Computed values

SnCdAsP (Cc) was studied in r²SCAN, where its ρ equals 5.21 g/cm^3, its decomposition energy ΔEd (compound minus competing phases) equals 2 meV per atom and its cohesion energy equals 2.82 eV/atom.
V2MgO6 (C2/c) was studied in r2SCAN+U, where its bulk modulus B0 equals 60 GPa.
When ZnSiP2 (I-42d) is measured, the highest zone-centre phonon is 494 cm⁻¹ (optical phonon spectroscopy). Within r2SCANh, chalcopyrite ZnSiP2 (I-42d) (remark: without LO-TO splitting) is found to have a highest-frequency Γ mode without LO–TO splitting of 496 cm^-1.
Rh2Mg6Li (P42/mnm) was studied in r²SCAN, where its E_form equals -0.3 eV/atom.
Within perturbation theory (r2SCAN), Cu3TaTe2Se2 (Cmm2) is found to have an AMSET input high-frequency relative permittivity of 7.8.
B19 CdAu (Pmma) was studied in the bands' velocities (r2SCAN, with PBEsol's spin-orbit correction), where its r2SCAN plasma energy including any spin-orbit correction equals 8.63 eV.
Within r²SCAN, the point defect O_i in ordered Ta0.6Nb0.4 (I4/mmm) is found to have an O binding energy (one added atom) of 4.59 eV, a change in cell volume induced by one extra oxygen atom of 6.6 Å3 and a change in total cell magnetisation on addition of one oxygen atom of 0.00 μ_B.
Within r2SCAN+rVV10, Cu3PSe4 (Pmn21) is found to have a net magnetization of 0.0 Bohr magnetons per atom.